Calculated properties

We ran PBE+D3(BJ) on diphosphorus triselenide (P2Se3) (P21/c) (+2.4% uniaxial deformation along [100]) and found that its strain energy per atom is 2.063 meV/atom and its uniaxial stress (+ tensile, − compressive) is 1.301 GPa. We ran DFT (PBEsol) on FeNiB2 (Pmc21) (biaxially strained by +2.25% in the (001) plane) (remark: doubtful) and found that its N(E) within ~0.2 eV of E_F is 0.171 states/eV per atom. We ran DFT (PBEsol) on BAlAsSb (R3m) and found that its conduction-band effective mass is 0.32 m0. We ran DFT (LDA) on ScVC2 (R-3m) (biaxially strained by -0.75% in the (0001) plane) and found that its V/N is 9.9 Å³ per atom. When GaSbP6 (R3m) (biaxially strained by +1% in the (0001) plane) is calculated with DFT (PBEsol), the cell parameter a is 7.340 Å, the lattice parameter c is 9.705 Å, the crystal density is 4.151 g cm⁻³, the mean distance to the closest neighbouring atom is 2.327 Å, the minimum distance from Sb to its nearest neighbors is 2.612 Å and the longest Sb–neighbour distance in the first coordination sphere is 2.794 Å. We ran DFT (PBE) on Sr2ScBiO6 (P4/mmm) and found that its V/N is 14.7 Å³ per atom. We ran BLYP on AlB3N2Sb2 (R3m) and found that its N(E) within ~0.2 eV of E_F is 0.098 states/eV per atom. When HfTaSnS6 (P3m1) (at 1 GPa) is calculated with MS2, the computed energy band gap is 0.00 eV. When ZrTaPtZn (P4mm) is calculated with DFT (PBEsol), the V/N is 17.0 Å³ per atom. When Mg2InGa3O8 (R-3m) (+0.8% biaxial strain in the (0001) plane) is calculated with DFT (PBEsol), the conduction-band effective mass is 0.27 m0. We ran PBE+D3(BJ) on ordered W0.5Mo0.5SSe (P3m1) (biaxially strained by -2.4% in the (0001) plane) and found that its conduction-band effective mass is 0.66 m0. When ordered Sc0.5In0.5N (C2/m) (biaxially strained by -2.25% in the (001) plane) is calculated with DFT (PBEsol), the longest Sc–neighbour distance in the first coordination sphere is 2.308 Å and the ε_zz (z normal to the (001) plane) is 1.887 %. When NbW3Se4Te4 (Pm) is calculated with PBE+D3(BJ) (remark: doubtful), the N(E) within ~0.4 eV of E_F is 0.315 states/eV per atom. When Sc2PtLi (Fm-3m) is calculated with DFT (PBE) (remark: without LO-TO splitting), the highest optical phonon frequency at Γ is 373 cm^-1. We ran MACE-MPA-0 (machine-learned potential) on Fe2CoNiB4 (Pm) (applied [001]–[010] shear of +1.8%) and found that its strain energy per atom is 1.464 meV/atom and its shear stress is 3.332 GPa. We ran DFT (r2SCAN) on ordered Ca0.5Ba0.5Hf0.5Zr0.5O3 (Pm) (+3% uniaxial deformation along [100]) and found that its V/N is 14.3 Å³ per atom. We ran LAK on beta-tritin tetranitride (remark: doubtful) and found that its hole conductivity effective mass (directional harmonic mean) is 2.352 m0. We ran DFT (PBE) on La2YScO6 (P3m1) and found that its cell parameter a is 3.769 Å, its lattice parameter c is 11.93 Å, its crystal density is 5.744 g cm⁻³ and its mean distance to the closest neighbouring atom is 2.264 Å. We ran DFT (r2SCAN) on ordered PbHf0.5Zr0.5O3 (P4/mmm) (remark: doubtful) and found that its conduction-band effective mass is 0.28 m0. When olivine-type lithium manganese arsenate (+0.5% uniaxial deformation along [001]) is calculated with DFT (PBE) (remark: not the ground state), the V/N is 12.0 Å³ per atom. When Li2NbBiO6 (R-3) is calculated with DFT (PBE), the lowest optical-branch frequency at the BZ center (negative for an imaginary mode) is 116.3 cm^-1. We ran DFT (PBE) on C54 TiSi2 (Fddd) (-2.4% biaxial strain in the (001) plane) and found that its cell parameter a is 4.688 Å, its unit-cell edge length b is 8.067 Å, its lattice parameter c is 8.625 Å, its crystal density is 4.237 g cm⁻³, its mean distance to the closest neighbouring atom is 2.536 Å and its minimum distance from Ti to its nearest neighbors is 2.554 Å. As measured, TiSi2 (Fddd) has a = 4.8, b = 8.268, c = 8.552 Å (diffraction, on the paper's own axes). As measured, unstrained TiSi2 (C54, Fddd) has a density of 4.04 g/cm³. When CoNi7SiGe7 (Cm) (biaxially strained by +2.25% in the (100) plane) is calculated with PET-OMat-S (machine-learned potential), the V/N is 13.6 Å³ per atom. We ran DFT (r2SCAN) on ordered AlP0.2As0.8 (R3m) and found that its hole conductivity effective mass (directional harmonic mean) is 0.294 m0. When B2NP (P3m1) is calculated with DFT (PBE), the conduction-band effective mass is 0.42 m0. When ScNbH2 (Pmmm) is calculated with MACE-MPA-0 (machine-learned potential), the lowest optical-branch frequency at the BZ center (negative for an imaginary mode) is 123.0 cm^-1. When YNbCoAu (Amm2) (-1.5% uniaxial deformation along [001]) is calculated with SevenNet-l3i5 (machine-learned potential), the strain energy per atom is 0.351 meV/atom and the uniaxial stress (+ tensile, − compressive) is -0.403 GPa. When Sr2GaNbO6 (P4/mmm) (applied [100]–[001] shear of +1.2%) is calculated with DFT (PBEsol), the strain energy per atom is 0.515 meV/atom and the shear stress is 1.089 GPa. When calcium magnesium silicide (CaMgSi) (Pnma) (biaxially strained by -1.5% in the (001) plane) is calculated with PET-MAD-S 1.6 (machine-learned potential), the strain energy per atom is 3.671 meV/atom and the mean in-plane stress σ_∥ (positive = tensile) is -1.756 GPa. When ScMoGa2 (Pmm2) is calculated with PET-OMAD-S (machine-learned potential), the formation energy from the elements is -0.23 eV atom⁻¹. When ordered PbS0.5Se0.5 (R-3m) (pressure: 2 GPa) is calculated with MACE-MPA-0 (machine-learned potential) (remark: without LO-TO splitting), the highest optical phonon frequency at Γ is 189 cm^-1. When PtCuOSe (R3m) (-1% biaxial strain in the (10-10) plane) is calculated with DFT (PBEsol), the V/N is 14.0 Å³ per atom.